How well do first-principles methods describe C3H18N9O8Ta (Pc)?

Volume: calculated: r2SCAN+rVV10 9.56 Å³/atom | experiment: 9.81 Å³/atom (293 K, diffraction)